Calculated properties

Mg2HgO3 (P2/m) by r2SCAN meta-GGA -> volume per atom 11.3 Å³ per atom
Co5B2 (C2/c) by HSE12s (remark: doubtful: the cell isn't fully relaxed) -> volume per atom 10.5 Å³ per atom
body-centered cubic Mo by r2SCAN meta-GGA -> volume per atom 15.7 Å³ per atom; vs experiment: volume 15.58 Å³/atom (diffraction)
Ba2HfZrF12 (C222), +1% biaxial strain in the (100) plane by DFT (PBEsol) -> volume per atom 14.9 Å³ per atom